Simulation summary

With HSE06@PBE, we obtain for the (0 1 0) facet of alpha-tin monosulfide (Pnma, no. 62) (slab thickness = 4.0 Å) an ionization potential (IP) of 5.46 eV. Experimentally, SnS (Pnma) has an ionisation energy of 4.71 eV (single crystal, 300 K, XPS).

Calculations on an atomically thin sheet of ordered Hf0.5Zr0.5NCl (R3m, no. 160) (thickness of 3 layers) with optB88-vdW (remark: doubtful) yield an ionization potential (IP) of 6.80 eV.

With PBE, we obtain for the (1 1 0) facet of BF4InTe (F-43m, no. 216) (slab thickness = 10.9 Å) (remark: doubtful: the cells may differ in a second way, such as a distortion that only some of them made, so their differences needn't come from the stated change) an ionization potential (IP) of 7.62 eV.

Calculations on the (1 0 0) facet of In2GaAs3 (indium gallium arsenide) (I-4m2, no. 119) (slab thickness = 8.4 Å) with HSE03 yield an ionization potential (IP) of 5.15 eV.

With HSE06@PBE, we obtain for an atomically thin sheet of BiSbTe3 (R3m, no. 160) (1L nanosheet) (remark: doubtful) an ionization potential (IP) of 5.28 eV.

Calculations on an atomically thin sheet of ordered MgSbSe1.5S1.5 with PBE+D3 (remark: doubtful) yield an ionization potential (IP) of 5.93 eV.

Calculations on the (0 1 0) facet of hafnium oxide (HfO2) (Pca21, no. 29) (slab thickness = 10.1 Å) with PBEsol yield an ionization potential (IP) of 7.10 eV.

Calculations on the (1 1 0) facet of zinc-blende gallium antimonide (slab thickness = 17.1 Å) with LDA yield an ionization potential (IP) of 4.63 eV. In experiments on it, the ionisation energy is 4.91 eV ((110) face).

With PBE, we obtain for the (0 1 0) facet of In2Hf2O7 (indium hafnium oxide) (C2/m, no. 12) (slab thickness = 13.5 Å) an ionization potential (IP) of 7.00 eV.

Calculations on an atomically thin sheet of 2H-SSeW (thickness of 2 layers) with vdW-DF-cx (remark: doubtful) yield an ionization potential (IP) of 4.63 eV.

With r2SCAN, we obtain for the (0 1 0) facet of bismuth selenide (Bi2Se3) (Pnma, no. 62) (slab thickness = 8.2 Å) an ionization potential (IP) of 5.71 eV.

With PBEsol, we obtain for the (100) surface of stannite Cu2CdGeSe4 (I-42m) (5.7 Å film) an ionization potential (IP) of 5.25 eV.

Calculations on the (1 1 0) facet of rock-salt calcium oxide (slab thickness = 13.7 Å) with PBE0@PBE yield an ionization potential (IP) of 5.30 eV.

Calculations on the (10-10) facet of moncheite (platinum ditelluride) (slab thickness = 3.5 Å) with LDA yield an ionization potential (IP) of 4.89 eV.

With HSE06@PBE, we obtain for the (001) surface of CaSeO4 (I41/a) (5.8 Å film) an ionization potential (IP) of 8.92 eV.

Calculations on a (001) surface slab of aluminum nitride (AlN) (thickness ~8 Å, In replacing the outermost Al atoms) with r2SCAN yield an ionization potential (IP) of 1.80 eV.

Calculations on the (10-10) facet of As3BrCl2Zn6 (P31m, no. 157) (slab thickness = 12.3 Å) with PBEsol yield an ionization potential (IP) of 4.89 eV.

With HSE06@PBE, we obtain for the (0 0 1) facet of Ruddlesden-Popper barium orthostannate (I4/mmm, no. 139) (slab thickness = 19.8 Å) an ionization potential (IP) of 5.01 eV.

With PBE, we obtain for the (101) surface of tetragonal ZrOS (P4/nmm) (9.3 Å film) an ionization potential (IP) of 5.40 eV.

Calculations on the (11-20) facet of YLuO3 (yttrium lutetium oxide) (P3m1, no. 156) (slab thickness = 3.6 Å) with HSE06@PBE yield an ionization potential (IP) of 5.98 eV.

With PBEsol, we obtain for the (11-20) facet of Al3As2Sb (P3m1, no. 156) (slab thickness = 10.3 Å) an ionization potential (IP) of 5.06 eV.

Calculations on the (11-20) facet of α-lithium aluminate (R-3m, no. 166) (slab thickness = 7.1 Å) with PBEsol+D3(BJ) yield an ionization potential (IP) of 5.73 eV.

Calculations on a (010) surface slab of indium(I) iodide (InI) (thickness ~12 Å, Tl replacing the outermost In atoms) with PBE yield an ionization potential (IP) of 4.00 eV.

Calculations on the (1 0 0) facet of hafnium silicon selenide (HfSiSe) (P4/nmm, no. 129) (slab thickness = 7.1 Å) with HSE06 (remark: doubtful: the step to a band edge, which was taken from another method's bands, may not hold here) yield an ionization potential (IP) of 5.12 eV.

With PBEsol, we obtain for the (1 1 0) facet of rock-salt barium oxide (Fm-3m, no. 225) (slab thickness = 6.0 Å) an ionization potential (IP) of 2.55 eV. In the lab, BaO (Fm-3m) shows an ionisation energy of 5 eV (photoemission threshold).

With HSE06@PBE, we obtain for the (001) surface of KI (Fm-3m) (7.2 Å film) an ionization potential (IP) of 6.48 eV. Experimentally, KI (Fm-3m) has an ionisation energy of 7 eV (approximate intrinsic photoelectric threshold, photoemission threshold).

Calculations on the (11-20) facet of BGaP2 (P3m1, no. 156) (slab thickness = 3.5 Å) with HSE06@PBE yield an ionization potential (IP) of 6.03 eV.

With HSE06, we obtain for the (100) surface of TiO2(B) (C2/m) (5.8 Å film) an ionization potential (IP) of 9.06 eV. Experiment gives TiO2 (anatase, I41/amd) an ionisation energy of 7.3 eV (valence band maximum relative to vacuum).

Calculations on the (11-20) facet of AsGa3PSb (P3m1, no. 156) (slab thickness = 6.1 Å) with PBEsol+D3 yield an ionization potential (IP) of 4.96 eV.

With PBE, we obtain for a neutral S vacancy (VS) (site 2 of 3) in a sheet of ordered As2S1.5Se1.5 (30 atoms/cell) (remark: doubtful) an ionization potential (IP) of 5.05 eV.

With PBEsol, we obtain for the (100) surface of LiBGeO4 (I-4) (9.0 Å film) an ionization potential (IP) of 7.19 eV.

Calculations on the (11-20) facet of O3-NaO2Sc (slab thickness = 4.7 Å) with PBEsol yield an ionization potential (IP) of 4.30 eV.